crystal, space group, case, method, electrical resistivity at 300 K [μΩ-cm], experimental value
VNbCN, P3m1, -, r2SCAN, 29.1, -
orthorhombic Mo₂TiNb, "Cmmm, no. 65", constrained to the NbWMo₂ lattice, PBEsol, 16.3, -
hexagonal rhenium diboride, -, uniaxial strain ε = -0.5% along [0001], PBEsol, 5.7, -
fluorite-type Sn₂Pt, -, -, r2SCAN, 11.5, -
tetragonal WTa, "P4/nmm, no. 129", -, PBEsol, 5.1, -
hexagonal SnNi₃, "P6₃/mmc, no. 194", -, PBEsol, 10.9, "resistivity = 6.5 μΩ cm (single crystal, 300 K, resistivity with current along c)"
rhombohedral yttrium hypocarbide, "R3̄m, no. 166", pressurized to 1.5 GPa, PBEsol, 49.2, "Y2C (R-3m) at ambient pressure: resistivity = 217 μΩ cm (polycrystal, 300 K)"
YCu, Pm-3m, -, r2SCAN, 18.7, -
3R-CaSi2, R-3m, +2.4% uniaxial strain along [11-20], PBEsol, 32.2, "unstrained CaSi2 (3-layer polytype, R-3m): resistivity = 33.2 μΩ cm (polycrystal, 273 K)"
CsCl-type LiAg, Pm-3m, -1% biaxial strain in the (110) plane, PBEsol, 7.0, -
Pt, Fm-3m, -, PBEsol, 8.3, "resistivity = 10 μΩ cm (293 K, wire)"
W2NbCN2, P3m1, -, r2SCAN, 33.0, -
gold, -, -, PBEsol, 2.4, resistivity = 2.35 μΩ cm (DC)
CsCl-type RuZr, -, -, r2SCAN, 6.2, -
rutile-type iridium(IV) oxide, -, -, PBEsol, 8.0, resistivity = 30 μΩ cm (295 K)
AlTi₂C MAX phase, "P6₃/mmc, no. 194", pressurized to 15 GPa, r2SCAN, 9.2, "AlTi2C (P63/mmc) at ambient pressure: resistivity = 22.6 μΩ cm (298 K, electrical conductivity)"